{"compound": "CaMg2S3", "space_group": "P-3m1, no. 164", "method": "DD-RSH-CAM", "calculated band-gap energy [eV]": 4.39}
{"compound": "GdIr3C", "space_group": "Pm-3m, no. 221", "method": "GGA-PBEsol", "calculated band-gap energy [eV]": 0.00}
{"compound": "HfLi2Au2Hg", "space_group": "Cm, no. 8", "method": "HISS", "calculated band-gap energy [eV]": 0.00}
{"compound": "ordered Al0.5Ga0.5N", "space_group": "P3m1, no. 156", "system": "1/1 superlattice", "method": "r²SCAN", "calculated band-gap energy [eV]": 3.38}
{"compound": "YBiO4", "space_group": "C2/c, no. 15", "method": "DD-RSH-CAM+SOC", "calculated band-gap energy [eV]": 3.60}
{"compound": "Hf2InC", "space_group": "R-3m, no. 166", "method": "HSE", "calculated band-gap energy [eV]": 0.00, "experiment": "Hf2InC (211 MAX phase, P63/mmc): band gap 0 eV (a metal, no gap)"}
{"compound": "CMo2", "space_group": "P-3m1, no. 164", "method": "AM05", "calculated band-gap energy [eV]": 0.00, "experiment": "MoC0.5 (alloy, β, hexagonal, P63/mmc): band gap 0 eV (a metal, no gap)"}
{"compound": "cubic BaZrO3", "space_group": "Pm-3m, no. 221", "method": "r²SCAN", "calculated band-gap energy [eV]": 3.71, "experiment": "band gap 5.0 eV (perovskite, powder, optical spectroscopy)"}